Simulation summary

wurtzite BeO [P63mc, #186], -1.5% uniaxial strain parallel to [0001]; Tersoff (force field); mean atomic volume 7.3 Å³/atom; vs expt.: unstrained BeO (P63mc): volume = 6.90 Å³/atom (diffraction)
Sb2Te3 [R-3m, #166], -0.75% uniaxial strain parallel to [11-20]; r2SCAN+D3(BJ); computed energy band gap 0.00 eV; vs expt.: unstrained Sb2Te3 (R-3m): band gap = 0.28 eV
intermetallic LuDyFe4 [F-43m, #216]; DFT-PBEsol; unit-cell parameter a 7.030 Å; mass density 10.72 g/cm3; average nearest-neighbor distance ⟨dNN⟩ 2.628 Å
theta-TaN, +2.4% uniaxial strain parallel to [0001]; PET-OMat-S (machine-learned potential); strain energy 12.38 meV per atom; axial stress under uniaxial loading (tensile positive) 14.44 GPa